DFT results

[GGA-PBEsol] Li₂Se₂SnTe₂Zn (space group C2), constrained to the Li₂CdSnSe₂Te₂ lattice (remark: doubtful): average ε∞ = 8.104, long-wavelength index of refraction (isotropic average) = 2.847
[GGA-PBEsol] LiNa₂SSe₃Ta (space group Cm): average ε∞ = 2.730, long-wavelength index of refraction (isotropic average) = 1.652
[GGA-PBEsol] AuKMgSe₂ (space group P2/c): average ε∞ = 5.301, long-wavelength index of refraction (isotropic average) = 2.303
[r²SCAN] Bi₃O₂SbSe₄ (space group Cm): average ε∞ = 11.91, long-wavelength index of refraction (isotropic average) = 3.452
[GGA-PBEsol] In2H2I3Br (space group Fmm2) (remark: doubtful): average ε∞ = 6.668, long-wavelength index of refraction (isotropic average) = 2.582
[AK13] Ba₂O₈SrV₂ (space group R-3m): average ε∞ = 3.446, long-wavelength index of refraction (isotropic average) = 1.856, optical anisotropy Δn (ne − no) = 0.033
[r2SCAN+D3(BJ)] MoO₁₂Y₆ (space group R-3), uniaxially strained by -3% along [11-20]: average ε∞ = 4.461, long-wavelength index of refraction (isotropic average) = 2.112
[r2SCAN+D3(BJ)-ATM] Bi₂GaInMg₄N₈ (space group Pm) (remark: doubtful): average ε∞ = 6.927, long-wavelength index of refraction (isotropic average) = 2.632
[r2SCAN+D3(BJ)] Au₂BrCs₃ (space group P4/mmm): average ε∞ = 4.261, long-wavelength index of refraction (isotropic average) = 2.064, optical anisotropy Δn (ne − no) = -0.072
[r2SCAN+D3(BJ)] FH₂K₃ (space group P-3m1): average ε∞ = 2.353, long-wavelength index of refraction (isotropic average) = 1.534, optical anisotropy Δn (ne − no) = -0.012
[r²SCAN] O₆Rb₄SSe (space group P3m1): average ε∞ = 2.491, long-wavelength index of refraction (isotropic average) = 1.578, optical anisotropy Δn (ne − no) = -0.038
[DFT-LDA] alpha-PbO2-type SnO2 (space group Pbcn): average ε∞ = 4.517, long-wavelength index of refraction (isotropic average) = 2.125 [experimental value: SnO2 (P42/mnm): electronic permittivity 4.05 (average over crystal directions), refractive index 1.997 (at 589 nm)]
[GGA-PBEsol] Br₃ClCsInRb₂ (space group Pm): average ε∞ = 3.091, long-wavelength index of refraction (isotropic average) = 1.758
[DFT-LDA] AsB₂P (space group P-4m2) (remark: doubtful): average ε∞ = 9.505, long-wavelength index of refraction (isotropic average) = 3.083
[PBEsol+U] Li₂N₂Ti (space group P-3m1): average ε∞ = 8.529, long-wavelength index of refraction (isotropic average) = 2.920
[GGA-PBEsol] AgAlTe₄Zn₂ (space group I-42m) (remark: doubtful): average ε∞ = 9.222, average lattice thermal conductivity at 300 K = 5.362 W/mK, phonon thermal conductivity κph in the plane normal to c at 300 K = 5.419 W/mK, κL along the c axis at 300 K = 5.247 W/mK, mean κ_lat of the monoisotopic crystal at T = 300 K = 5.436 W/mK, long-wavelength index of refraction (isotropic average) = 3.037
[GGA-PBEsol] Rb2HfClBr5 (space group I4mm): average ε∞ = 3.434, long-wavelength index of refraction (isotropic average) = 1.853, optical anisotropy Δn (ne − no) = -0.030
[GGA-PBEsol] GeMg₂O₄ (space group P-3m1): average ε∞ = 3.212, long-wavelength index of refraction (isotropic average) = 1.792, optical anisotropy Δn (ne − no) = 0.070 [experimental value: GeMg2O4 (Fd-3m): refractive index 1.769 (powder, at 589 nm, grain immersion in white light)]
[r2SCAN+D3(BJ)-ATM] CaV2O6 (space group C2/m), -1.5% biaxial strain in the (001) plane: average ε∞ = 3.796, long-wavelength index of refraction (isotropic average) = 1.948
[AK13] zinc-blende AlAs (space group F-43m): average ε∞ = 7.357, long-wavelength index of refraction (isotropic average) = 2.712, optical anisotropy Δn (ne − no) = 0.000 [experimental value: electronic permittivity 8.16 (zincblende), refractive index 3.178 (zincblende, 298 K, at band-gap photon energy)]
[GGA-PBEsol] Sc3In2Al2N7 (space group R-3m) (remark: doubtful): average ε∞ = 9.224, long-wavelength index of refraction (isotropic average) = 3.037
[HLE16] Pb2LaNbO6 (space group I4/m): average ε∞ = 5.889, long-wavelength index of refraction (isotropic average) = 2.427, optical anisotropy Δn (ne − no) = 0.082
[HLE16] AsAuSi (space group R3m): average ε∞ = 9.046, long-wavelength index of refraction (isotropic average) = 3.008
[r2SCAN+D4] F₆H₃KNa₂ (space group C2/m): average ε∞ = 1.707, long-wavelength index of refraction (isotropic average) = 1.306
[GGA-PBEsol] AgAlS₂SnTe₂ (space group C2) (remark: doubtful): average ε∞ = 9.577, long-wavelength index of refraction (isotropic average) = 3.095
[GGA-PBEsol] MgB2SeS3 (space group Cm): average ε∞ = 6.096, long-wavelength index of refraction (isotropic average) = 2.469
[LDA+U] ZnV2O6 (space group Amm2): average ε∞ = 3.853, long-wavelength index of refraction (isotropic average) = 1.963
[GGA-PBEsol] TaAsO5 (space group P4/nmm): average ε∞ = 4.413, long-wavelength index of refraction (isotropic average) = 2.101, optical anisotropy Δn (ne − no) = 0.063
[r2SCAN+D3(BJ)-ATM] BeHgS2 (space group Cm), +0.75% biaxial strain in the (001) plane: average ε∞ = 6.694, long-wavelength index of refraction (isotropic average) = 2.587
[SG4] CsCaI3 (space group Cmcm), on the lattice of CsPbI3: average ε∞ = 3.446, long-wavelength index of refraction (isotropic average) = 1.856
[GGA-PBEsol] GaI₄Li₃ (space group I4/mmm): average ε∞ = 6.175, long-wavelength index of refraction (isotropic average) = 2.485
[SG4] NiO₆SeSr (space group P312) (remark: doubtful): average ε∞ = 5.902, long-wavelength index of refraction (isotropic average) = 2.429